Computed values

1T-tin diselenide (#164) / PBE+D3(BJ) / volume: 25.6 Å³ per atom; vs expt.: volume = 25.64 Å³/atom (diffraction)
AlB3N4 (C2/m), +0.5% biaxial strain in the (001) plane / rVV10 / volume: 9.4 Å³ per atom
Ga4NAs3 (Cmmm), at 4 GPa / GFN1-xTB (tight binding) / volume: 16.4 Å³ per atom
CdZnNb2S7 (#5) / DFT (PBEsol) / volume: 23.2 Å³ per atom
t-zirconia, under uniaxial strain of +1% in the [100] direction / rigid-ion Morse (force field) (remark: doubtful: this method may have relaxed the cell to another structure than the given one) / volume: 11.0 Å³ per atom; vs expt.: unstrained ZrO2 (P42/nmc): volume = 11.16 Å³/atom (diffraction)
KYS2 (#166), at 1 GPa / RPBE / volume: 26.6 Å³ per atom; vs expt.: KYS2 (R-3m) at ambient pressure: volume = 25.54 Å³/atom (293 K, diffraction)
BaNi2GeAs (#12) / DFT (PBEsol) / volume: 19.6 Å³ per atom
SiC (P3m1) / DFT (PBEsol) / volume: 10.9 Å³ per atom; vs expt.: SiC (24-layer polytype, R3m): volume = 10.37 Å³/atom (diffraction)
InCuGa2O4 (P-6m2), -0.8% biaxial strain in the (10-10) plane / DFT (PBEsol) / volume: 11.7 Å³ per atom
zirconium diselenide (#225) / optB88-vdW / volume: 24.1 Å³ per atom
Ta3Te5Se (Cm) / DFT (r2SCAN) / volume: 25.6 Å³ per atom
InAl (Pm-3m) / MACE-MPA-0 (machine-learned potential) / volume: 21.9 Å³ per atom
Ni4SiGe3 (#6), -2.25% equibiaxial strain in (010) / SevenNet-l3i5 (machine-learned potential) / volume: 13.0 Å³ per atom
Si2GeO6 (#5), +0.8% equibiaxial strain in (001) / DFT (r2SCAN) / volume: 13.1 Å³ per atom
In2GaAlS6 (#146), 62% unlike-species pairs, R3 ordering / DFT (PBEsol) / volume: 19.7 Å³ per atom
Sc3InN4 (I4/mmm) / PET-MAD-S 1.6 (machine-learned potential) / volume: 11.7 Å³ per atom
Sr2ZrSnO6 (#87), +1.5% equibiaxial strain in (001) / DFT (r2SCAN) / volume: 13.9 Å³ per atom
MnP-type platinum silicide, under uniaxial strain of +3% in the [001] direction / DFT (LDA) / volume: 14.9 Å³ per atom; vs expt.: unstrained PtSi (Pnma): volume = 14.79 Å³/atom (diffraction)
MoCrSi2 (#4) / DFT (PBEsol) / volume: 13.1 Å³ per atom
Sc2Ge2Se5 (#164) / DFT (LDA) / volume: 22.0 Å³ per atom
In4GaP4As (Imm2) / DFT (LDA) / volume: 24.3 Å³ per atom
Gd12Ni6In (#204) / PBE+U / volume: 25.2 Å³ per atom
Hf2IrAgSn2 (R3m), -1.6% uniaxial strain along [1-100] / PET-OMat-S+D3(BJ) (machine-learned potential) / volume: 21.3 Å³ per atom
Cr4CN3 (#221) / SCAN (remark: not the ground state; doubtful) / volume: 9.1 Å³ per atom
La5N4Sb (#12) / PBE+D3 / volume: 22.4 Å³ per atom
Sr2AlFeO6 (P4/mmm) / PET-OMat-S (machine-learned potential) / volume: 11.5 Å³ per atom
Al2PAs (P3m1), +1% uniaxial strain along [0001] / PET-OMAD-S (machine-learned potential) / volume: 21.8 Å³ per atom
C16 Al2Cu, at 3 GPa / EAM (force field) / volume: 14.4 Å³ per atom; vs expt.: Al2Cu (I4/mcm) at ambient pressure: volume = 14.96 Å³/atom (diffraction)
RbNi2As2 (#139) / DFT (PBE) / volume: 22.2 Å³ per atom
Cs5NaSe3 (#189) / DFT (PBE) / volume: 48.1 Å³ per atom
LiPdCrF6 (#163) / PBE+U / volume: 12.0 Å³ per atom
L10 NiFe, under uniaxial strain of +1% in the [001] direction / DFT (r2SCAN) / volume: 11.2 Å³ per atom; vs expt.: unstrained NiFe (P4/mmm): volume = 11.49 Å³/atom (diffraction)